First-principles data

Crystal	Space group	System	Functional	Remark	Highest optical phonon frequency at Γ [1/cm]	measured
mercury telluride	F-43m, no. 216	lattice parameters set to CdTe values	GGA-PBEsol	without LO-TO splitting	115	HgTe (zinc blende, F-43m): highest zone-centre phonon 116 cm⁻¹ (film, 1.5 K, resonant Raman scattering)
RbCaBr2I	Pmma, no. 51	-	MACE-MPA-0 (machine-learned potential)	without LO-TO splitting	188	-